Compound; Space group; Case; Theory; Result; experimental value
rorisite (CaFCl); -; under an applied pressure of 10 GPa; DFT-PBEsol; volume per atom 15 Å³ per atom; CaFCl (P4/nmm) at ambient pressure: volume = 17.23 Å³/atom (diffraction)
hexagonal Nd5Co19B6; P6/mmm; -; DFT-PBE; "a-axis lattice constant 5.116 Å; lattice parameter c 16.54 Å"; a = 5.122 Å (298 K)